| compound | symmetry | system | theory | remark | result | experimental value |
|---|---|---|---|---|---|---|
| CoRh | P-6m2 | (11-20) surface, 3.9 Å slab | GGA-PBEsol | - | work function 4.6 eV | - |
| Ge2NiTi | Pmn2_1 | (100) surface, 9.8 Å slab | GGA-PBE | - | surface energy 1.1 J/m² | - |
| SnGe5 | Imm2 | (010) surface, 18.5 Å film, hydrogen-capped | GGA-PBEsol | - | surface energy relative to the bulk and H2 molecules 0.385 J/m² | - |
| AlGa2In3Se3Te3 | - | 2D sheet | PET-OMat-S (machine-learned potential) | doubtful: the cell and its end members may not have kept one structure | energy of mixing from InGaSeTe and InAlSeTe as such sheets -4.538 meV/atom | - |
| Na2O6SbTa | R-3 | - | GGA-PBE | - | lattice constant a 5.528 Å; lattice constant c 13.65 Å; density 6.130 g/cm³; mean distance to the nearest neighbour 2.073 Å; mean distance from Na to its 3 nearest neighbours 2.392 Å | - |
| phenacite-type germanium nitride | - | (0001) surface, 6.2 Å slab | PBEsol+D3(BJ) | - | electron affinity 5.0 eV | - |
| NiCuAl | Cm | (010) surface, 8.2 Å film | AM05 | doubtful: it includes the strain energy of another functional's geometry | surface energy 2.2 J/m² | - |
| NbAsP | C2/m | (100) surface, 4.0 Å film | GGA-PBEsol | - | work function 4.1 eV | - |
| 4H-zinc sulfide | P6_3mc | Cu_Zn center (site 2 of 2), +1.6% biaxial strain in the (0001) plane, 1/16 doping | GGA-PBEsol | doubtful | net spin moment of the cell 0.449 μB; largest spin moment on one atom 0.147 μB | - |
| GeSiN2O | Cc | (010) surface, 5.6 Å film | HSE06@PBE | - | calculated smallest direct gap 3.492 eV | - |
| AlAs3In2 | Imm2 | (010) surface, 18.9 Å slab | HSE06@PBE | - | electron affinity 3.9 eV | - |
| Ge2HfS8Zr | P422 | N_S center, 12.5% N doping | GGA-PBE | - | density of states within about 0.4 eV of the Fermi level 0.271 states/eV per atom | - |
| rock-salt PbSe | Fm-3m | (001) surface, 12.2 Å film | GGA-PBEsol | - | surface energy 0.2 J/m² | - |
| HfSe2Te2Zr | Pm | 2D sheet, 2 monolayers | GGA-PBE | doubtful | work function 4.8 eV | - |
| BrGe2P | Pmn2_1 | 2D sheet, 1-layer-thick film | rev-vdW-DF2 | - | electron affinity 4.5 eV | - |
| SiSn | R-3m | Al_Sn center, 7.14% Al doping | GGA-PBEsol | doubtful | density of states within about 0.4 eV of the Fermi level 0.256 states/eV per atom | - |
| AlB2Fe2 MAB phase | - | (100) surface, 8.7 Å slab | GGA-PBEsol | - | surface energy 3.3 J/m² | - |
| AsGa3PSb | P3m1 | (11-20) surface, 6.1 Å slab | GGA-PBEsol | - | ionization energy 5.0 eV | - |
| O3-NaRhO2 | R-3m | - | GGA-PBEsol | - | lattice constant a 3.121 Å; lattice constant c 15.23 Å; density 6.125 g/cm³; mean distance to the nearest neighbour 2.137 Å; shortest distance between two atoms 2.059 Å | a = 3.097, c = 15.527 Å (diffraction) |
| Hg3S2Te2Zn | Cm | - | GGA-PBEsol | - | formation energy -0.2 eV per atom | - |
| CNNbTa | R3m | (11-20) surface, 7.8 Å slab | GGA-PBEsol | - | mean distance to the nearest neighbour 2.093 Å; distance between the film's outermost nuclei 6.332 Å; shortest distance between two atoms 2.055 Å | - |
| YOI | P4/nmm | - | PBE+D3(BJ) | - | lattice constant a 3.915 Å; lattice constant c 9.097 Å; density 5.523 g/cm³; mean distance to the nearest neighbour 2.612 Å; mean spacing of the layers 9.097 Å | a = 3.93 Å |
| RuCoGaAl | P4mm | (110) surface, 4.2 Å film | GGA-PBE | - | surface energy 2.0 J/m² | - |
| Al2GaInO6 | R3 | Sn_Al center (site 2 of 2), sublattice concentration 1/8 | GGA-PBEsol | - | lattice constant a 5.102 Å; lattice constant c 13.50 Å; mean distance from the doped site to its 6 nearest neighbours 2.121 Å; change in volume per atom 3.243 % | - |